DFT results

We ran OFR2 on rhombohedral Cd<sub>4</sub>ZnSe<sub>5</sub> (R-3m) and found that its calculated band gap is 0.0 eV.
When MnO (P63mc) (on the lattice of CdO) is calculated with SCAN+rVV10, the calculated band gap is 0.0 eV. As measured, unstrained MnO (Fm-3m) has a band gap of 3.6 eV.
When tetragonal CrNi<sub>5</sub> (P4/mmm) is calculated with PBEsol+SOC, the calculated band gap is 0.0 eV.
When GeO2 (Ibam) (at 6 GPa) is calculated with HSE06+D3, the calculated band gap is 4.6 eV. When GeO2 (rutile, P42/mnm) at ambient pressure is measured, the band gap is 4.68 eV (10 K, optical absorption).
When orthorhombic IrInS (Pmn2<sub>1</sub>) is calculated with HSE06, the calculated band gap is 1.0 eV.
We ran HSE06 on trigonal SrCaZn<sub>2</sub>Sn<sub>2</sub> (P3m1) (remark: doubtful: it relaxed to a cell whose proportions differ from the given one's by over 8%) and found that its calculated band gap is 0.0 eV.
We ran HSE12s on orthorhombic Nb<sub>3</sub>Ru<sub>6</sub>InGa<sub>2</sub> (Immm) (remark: doubtful) and found that its calculated band gap is 0.2 eV.
We ran HISS on hexagonal MoCoSi (P-62m) and found that its calculated band gap is 0.0 eV.
We ran HSE06 on tetragonal PtIn<sub>2</sub> (I4/mcm) (lattice parameters set to RhIn<sub>2</sub> values) and found that its calculated band gap is 0.0 eV.
We ran HSE06+D3(BJ) on Hf4TiS6Se4 (P3m1) (+1% uniaxial strain along [1-100]) and found that its calculated band gap is 0.9 eV.
We ran HSE06 on HfWCu (P4/nmm) and found that its calculated band gap is 0.0 eV.
We ran HSE06 on Ba2Ag2S3O (Fmmm) and found that its calculated band gap is 0.0 eV.
We ran PBEsol+SOC on tetragonal ScRhPd<sub>2</sub> (P4/mmm) and found that its calculated band gap is 0.0 eV.
When tetragonal silicon disulfide (I-42d) is calculated with OFR2, the calculated band gap is 3.1 eV.
We ran DD-PBE0 on orthorhombic TiSiO<sub>4</sub> (titanium orthosilicate) (Pnc2) and found that its calculated band gap is 4.1 eV.
When orthorhombic CaAg<sub>2</sub>Ge<sub>2</sub> (Fmmm) is calculated with HSE06, the calculated band gap is 0.0 eV.
We ran r²SCAN+rVV10 on Zr3O (P6322) and found that its calculated band gap is 0.0 eV.
We ran HSE06 on tetragonal Sr<sub>2</sub>Ca<sub>2</sub>SbBiO (I4mm) and found that its calculated band gap is 1.4 eV.
We ran r²SCANh on monoclinic Na<sub>2</sub>AuCoO<sub>4</sub> (Pm) and found that its calculated band gap is 3.2 eV.
We ran LDA on SrGe4Se5 (Immm) and found that its calculated band gap is 0.6 eV.
When KCdSbI5Br (P1) is calculated with HSE06, the calculated band gap is 3.1 eV.
When tetragonal AgAl<sub>4</sub>Si (I4<sub>1</sub>/amd) is calculated with BLYP, the calculated band gap is 0.0 eV.
We ran r²SCAN+D4 on orthorhombic SrBi<sub>2</sub>S<sub>4</sub> (Cmcm) and found that its calculated band gap is 1.3 eV.
We ran HSE06 on rhombohedral InGa<sub>4</sub>N<sub>3</sub>Sb<sub>2</sub> (R3m) and found that its calculated band gap is 0.0 eV.